Simulation summary

| Crystal | Space group | Case | Method | Remark | Result | measured |
|---|---|---|---|---|---|---|
| rhombohedral yttrium orthoaluminate (YAlO3) | R-3c | at 2.5 GPa | PET-MAD-S 1.6 (machine-learned potential) | - | volume per atom 10.0 Å3/atom | YAlO3 (P63/mmc) at ambient pressure: volume 12.34 Å³/atom (diffraction) |
| Rh2O3(II)-type gallium oxide | - | (001)-plane biaxial strain: +2.4% | DFT (PBEsol) | - | unit cell dimension a 7.543 Å; unit-cell edge length b 5.138 Å; lattice parameter c 5.031 Å; calculated density 6.385 g/cm3; average nearest-neighbour interatomic distance 1.954 Å; minimum first-shell distance around Ga 1.933 Å | unstrained Ga2O3 (α, R-3c): density 6.48 g/cm³ (293 K) |
| orthorhombic barium strontium ruthenium oxide BaSrRu2O6 | Imm2 | - | r2SCAN meta-GGA | doubtful: it includes the strain energy of another functional's geometry | formation energy per atom -2.00 eV per atom | - |
| rhombohedral ScSbCo2O6 | R3 | - | r2SCAN meta-GGA | - | maximum site-projected spin moment 2.650 μ_B | - |
| ScInN2 | C2/m | - | WC | - | electron band mass 0.17 mₑ | - |
| InSbSeTe2 | - | sheet, on the lattice of BiSbSeTe2 | GLLB-SC | - | calculated band gap 1.15 eV | - |
| trigonal Mn2TeSe | P3m1 | antiferromagnetic order between adjacent (11-20) planes | HSE03 | - | calculated band gap 2.37 eV | Mn2TeSe (alloy, P63mc): band gap 2.7 eV (film, UV-visible optical transmission) |
| B4PN3 | P-43m | - | DFT (PBEsol) | - | static dielectric constant ε_0 8.4 | - |
| LiAgGa2 | P2/m | - | r2SCAN meta-GGA | - | density of states within about 0.4 eV of the Fermi energy 0.262 states/eV per atom | - |
| NbWS2Se2 | - | sheet | PW91 | - | density of states within about 0.2 eV of the Fermi energy 0.590 states/eV per atom | - |
| Zn2PBr | - | nanosheet, uniaxial ε = -0.75% along the shortest lattice translation | HSE06@PBE | doubtful | ionization potential (IP) 4.79 eV | - |
| rock-salt silver iodide | - | - | r²SCAN+D3(BJ) | without LO-TO splitting | highest Γ-point phonon frequency 66 cm^-1 | AgI (P63mc): highest zone-centre phonon 112 cm⁻¹ (nanostructure, Raman scattering) |
| orthorhombic HfTiGe2Si2 | F222 | under biaxial strain of +2.4% in the (001) plane, other dimensions fixed | DFT (PBE) | - | average nearest-neighbour interatomic distance 2.671 Å; minimum first-shell distance around Hf 2.692 Å; first-shell Hf bond distance (max.) 2.966 Å | - |
| monoclinic NiZnGa4 intermetallic | C2/m | (001)-plane biaxial strain: -2.25% | DFT (PBEsol) | - | first-shell Zn bond distance (max.) 2.681 Å; out-of-plane strain normal to (001) 2.317 % | - |
| trigonal Sc2Ge2Te5 | P-3m1 | - | rev-vdW-DF2 | - | unit cell dimension a 4.169 Å; lattice parameter c 17.06 Å; calculated density 5.646 g/cm3; average nearest-neighbour interatomic distance 2.916 Å; minimum first-shell distance around Sc 2.843 Å; first-shell Sc bond distance (max.) 3.065 Å | - |
| berlinite aluminum phosphate | - | sheared by +2.4% between the [1-100] and [11-20] axes | HSE06@PBE | - | calculated E_g^dir 7.554 eV | - |